r2SCAN gives monoclinic boron carbide [No. 8] an electronic permittivity of 6.77.
r2SCAN gives cubic strontium nitrate [No. 205] (using the r2SCAN-rVV10 relaxed structure) an electronic permittivity of 2.51. As measured, Sr(NO3)2 (Pa-3) has an electronic permittivity of 2.46.
LDA gives fluorite-type strontium chloride an electronic permittivity of 3.13. When SrCl2 (Fm-3m) is measured, the electronic permittivity is 2.72 (fluorite, low temperature).
HSE06 predicts that spinel CdCr2S4 [Fd-3m] (on the r2SCAN+rVV10 structure) (remark: on the structure from r²SCAN+rVV10) has an electronic permittivity of 7.32. When it is measured, the electronic permittivity is 7.6 (polycrystal, 295 K, far-infrared spectra).
revPBE+D3 gives indium(III) phosphide an electronic permittivity of 10.6. As measured, InP (F-43m) has an electronic permittivity of 9.61 (cubic).
BLYP predicts that orthorhombic NaV2O5 [No. 59] has an electronic permittivity of 6.78. In experiments on it, the electronic permittivity is 7.7 (single crystal, along b, 300 K, oscillator fit to infrared reflectivity).
r2SCAN gives β-silver(I) molybdate (using the r2SCAN-rVV10 relaxed structure) an electronic permittivity of 4.93.
revPBE+D3 predicts that B1 magnesium sulphide has an electronic permittivity of 5.34. Experimentally, MgS (Fm-3m) has an electronic permittivity of 5.11 (rock-salt).
r2SCAN gives chalcopyrite cadmium silicon arsenide (using the r2SCAN-rVV10 relaxed structure) an electronic permittivity of 11.3. Measurements on it find an electronic permittivity of 11.6 (in the basal plane).
PBEsol+U predicts that perovskite potassium cobalt trifluoride [No. 221] (remark: on the crystal relaxed again in that, with a U of 3.32 eV on Co) has an electronic permittivity of 2.56. Experiment gives it an electronic permittivity of 2.18 (infrared reflectivity fit).
r2SCAN predicts that germanium (using the r2SCAN-rVV10 relaxed structure) has an electronic permittivity of 17.0. Experiment gives it an electronic permittivity of 16 (diamond, 298 K).
PBE0 gives inverse spinel magnesium ferrite [No. 74] an electronic permittivity of 4.64.
revPBE gives monoclinic praseodymium calcium oxyborate [No. 8] an electronic permittivity of 3.17.
r2SCAN predicts that PbO [P4/nmm] (on the r2SCAN+rVV10 structure) has an electronic permittivity of 6.03.
r2SCAN0 predicts that tetragonal barium peroxide has an electronic permittivity of 3.12.
PBEsol gives rocksalt lithium hydride (geometry optimized with r2SCAN) (remark: on the structure from r²SCAN) an electronic permittivity of 4.65. Experimentally, it has an electronic permittivity of 3.6 (table mostly at 300 K).
revPBE predicts that ReO3-type scandium trifluoride has an electronic permittivity of 2.21.
PBEsol predicts that wurtzite AlN [P63mc] (on the r2SCAN structure) (remark: on the structure from r²SCAN) has an electronic permittivity of 4.56. In the lab, it shows an electronic permittivity of 4.6.
r2SCAN predicts that orthorhombic barium tetratitanate [No. 59] (using the r2SCAN-rVV10 relaxed structure) has an electronic permittivity of 5.22.
BLYP predicts that Be2(BO3)(OH) [Pbca] has an electronic permittivity of 2.55.
PBE+D3 gives zinc telluride an electronic permittivity of 8.88. In the lab, ZnTe (F-43m) shows an electronic permittivity of 7.3 (cubic, 300 K).
HSE06 gives tetragonal BaLa2ZnO5 [No. 140] an electronic permittivity of 4.16.
r2SCANh gives rock-salt BaS [Fm-3m] an electronic permittivity of 4.23. As measured, it has an electronic permittivity of 4.64 (rock-salt).
HSE06 gives inverse spinel cobalt gallate [No. 74] (lattice parameters and atomic positions from r2SCAN+D3) (remark: on the structure from r²SCAN+D3) an electronic permittivity of 3.89.